First-principles data

According to r2SCAN, matlockite-type BaFCl (at 1 GPa) has a unit cell dimension a of 4.371 Å, a c of 7.181 Å, a ρ of 4.643 g cm⁻³, a mean NN distance of 2.820 Å, a minimum first-shell coordination distance d_min of Cl of 3.188 Å and a maximum first-shell bond length around chlorine of 3.335 Å. In the lab, BaFCl (P4/nmm) at ambient pressure shows a = 4.416, c = 7.248 Å (diffraction). In the lab, BaFCl (tetragonal, P4/nmm) at ambient pressure shows a density of 4.51 g/cm³ (291 K).
At the LDA level, intermetallic Mg2AgCd in Fm-3m, cubic (at 8 GPa) shows a calculated bandgap energy of 0.00 eV.
According to PBEsol, TiO2 (titanium oxide) in Pnma, orthorhombic has an electron effective mass m* of 0.88 m₀. As measured, TiO2 (anatase, I41/amd) has an electron mass of 1 m_e (approximate).
According to PBEsol, NaYNi4Si2 (sodium yttrium nickel silicide) in P-6m2, hexagonal has a volume of 16.1 Å³ per atom.
At the r2SCAN+D3(BJ) level, SnHfSSe3 in Pm shows a calculated bandgap energy of 0.00 eV.
According to LDA, HfSi5N8 in I-4, tetragonal has a static dielectric constant κ of 13.9.
At the PET-OMat-S (machine-learned potential) level, Sr2ZrTiO6 in I4/m (-3% biaxial strain in the (110) plane) shows an E_strain of 27.64 meV per atom and a mean biaxial stress (tension positive) of -11.75 GPa.
At the PBEsol level, InGa5Sc2N8 (indium gallium scandium nitride) in P-42m, tetragonal shows a GH of 67.23 GPa, a Young's modulus (Voigt–Reuss–Hill average) of 177.8 GPa, an elastic constant C11 of 217.2 GPa, an elastic constant C12 of 139.7 GPa and an elastic constant C13 of 140.0 GPa.
At the PBE level, intermetallic Pd3Au3Sn2 in R-3m, rhombohedral shows a volume of 18.1 Å³ per atom.
According to GFN1-xTB (tight binding), PbGe7 (lead germanide) in Pmm2, orthorhombic has a minimum optical phonon frequency ω_min at the Γ point (imaginary modes negative) of 32.42 cm^-1.
At the PBEsol level, Ba2SnO4 (barium tin oxide) in Pnma, orthorhombic (at 6 GPa) shows a volume of 16.9 Å³ per atom. Experiment gives Ba2SnO4 (I4/mmm) at ambient pressure a volume of 16.17 Å³/atom (diffraction).
At the MACE-MPA-0+D3(BJ) (machine-learned potential) level, PbGeO3 in Cmcm shows a GH of 60.32 GPa, a Young's modulus (Voigt–Reuss–Hill average) of 153.7 GPa and a Poisson's ratio (Hill) of 0.274.
At the PBEsol level, intermetallic AuCo2Sn in P-6m2, hexagonal shows a mean density of states in a window of roughly ±0.2 eV centred on EF of 1.132 states/eV per atom, a mean Fermi velocity ⟨vF⟩ of 2.429 10⁵ m/s, a DOS spin polarization near EF of -61.60 % and a maximum local spin moment of 1.241 μB.
According to PBEsol, MnSiN2 in Pna21, orthorhombic (-0.5% biaxial strain in the (010) plane) has a hole effective mass (harmonic mean over directions) of 1.185 m₀, a maximum local spin moment of 3.898 μB, an E_strain of 0.611 meV per atom and a mean biaxial stress (tension positive) of -1.746 GPa.
According to PBEsol, GeBiInTe4 in I-4m2, tetragonal (at 8 GPa) has a volume of 28.2 Å³ per atom.
According to HSE06, a sheet of InB2N3 (+3% uniaxial strain in its plane, at right angles to a shortest lattice vector, other dimensions held) has a conduction band minimum below the vacuum level of 1.68 eV.